First-principles data

compound	symmetry	case	method	volume [Å³/atom]	measured
Bi1 Fe1 O6 Tl2	P1, triclinic	spins parallel	GGA-PBEsol	14	-
GaAl4N2P3	I-4m2	-	GGA-PBEsol	16	-
C3H6N8	P-1, triclinic	at 1 GPa	r²SCAN+D3(BJ)	8	C3H6N8 (P-1) at ambient pressure: volume = 8.57 Å³/atom (150 K, diffraction)
Fe3 Pt1	P4/mmm, tetragonal	-	LDA	12	Fe3 Pt1 (Pm-3m): volume = 14.49 Å³/atom (diffraction)
As1 In4 N2 P1	P3m1, trigonal	-	r²SCAN	21	-
C4H8I4Sn	P-42_1c, tetragonal	at 4.5 GPa	LDA	14	C4H8I4Sn (P-421c) at ambient pressure: volume = 19.25 Å³/atom (298 K, diffraction)
Nb1 P1 V2	Cmcm, orthorhombic	-	GGA-PBEsol	14	-
TaCoNiAl	F-43m	-	LDA	13	-
Ca1 Mg5 Se6	C2/m, monoclinic	-	r²SCAN	21	-
Cd3 Hg4 S3 Se4	R3m, rhombohedral	-	GGA-PBEsol	22	-
C5H4N2O3S2	P-1	at 1 GPa	r²SCAN+rVV10	10	C5H4N2O3S2 (P-1) at ambient pressure: volume = 11.38 Å³/atom (293 K, diffraction)
C32H22CuN8O4S4	P1, triclinic	at 4 GPa	PET-OMat-S+D3(BJ) (machine-learned potential)	9	C32H22CuN8O4S4 (P1) at ambient pressure: volume = 11.68 Å³/atom (293 K, diffraction)
Sb	C2/m	-	vdW-DF-cx	30	Sb (R-3m): volume = 30.21 Å³/atom (299 K, diffraction)
Ba1 Pd2 S4	P2_1/m, monoclinic	-	HSE	22	-
Au1 Bi1 Ca1	P6_3/mmc, hexagonal	-	GGA-PBEsol	26	Au1 Bi1 Ca1 (F-43m): volume = 26.80 Å³/atom (diffraction)
15R-ZnS	-	-1.5% uniaxial strain along [0001]	r²SCAN	19	unstrained ZnS (15-layer polytype, R3m): volume = 19.85 Å³/atom (diffraction)
C1 S2	Pbcn, orthorhombic	-	PET-OMAD-S+D3(BJ) (machine-learned potential)	23	-
Co1 Fe4 Ga5	P4/mmm, tetragonal	-	GGA-PBEsol	12	-
B2 Ga1 N1 Sb2	P3m1, trigonal	-	SOGGA	16	-
Ge8SiC7	P3m1	at 1 GPa	r²SCAN+rVV10	13	-
Fe8Pt6CoPd	P-1	at 10 GPa	GGA-PBEsol	13	-
FeAu9Cu2	P4/mmm	-	PET-OMat-S (machine-learned potential)	17	-
H6 Ni1 Pd1 Rb2	P-3m1, trigonal	-	r²SCAN	15	-
Ga1 In1 N3 Y1	Imm2, orthorhombic	-	GGA-PBEsol	12	-